Within PET-OMat-S (machine-learned potential), hcp Ag (P63/mmc) (+1.2% biaxial strain in the (10-10) plane) is found to have a lowest zone-center optical phonon frequency (negative if imaginary) of 60.68 cm^-1.
Within vdW-DF2, epsilon-TiH2 (I4/mmm) (-1.6% biaxial strain in the (001) plane) is found to have a lowest zone-center optical phonon frequency (negative if imaginary) of 995.0 cm^-1.
PdSeS (P21/c, no. 14) (-1% uniaxial strain along [001]) was studied in r²SCAN+rVV10, where its lowest zone-center optical phonon frequency (negative if imaginary) equals 26.62 cm^-1.
When unstrained GeO2 (P42/mnm) is measured, the electronic permittivity is 4.1 (in the basal plane). When unstrained GeO2 (tetragonal, rutile, P42/mnm) is measured, the refractive index is 2.05. rutile GeO2 (P42/mnm) (-2% biaxial strain in the (001) plane) was studied in DFT-PBE, where its lowest zone-center optical phonon frequency (negative if imaginary) equals 147.6 cm^-1, its average high-frequency dielectric constant equals 4.475 and its mean long-wavelength refractive index equals 2.115.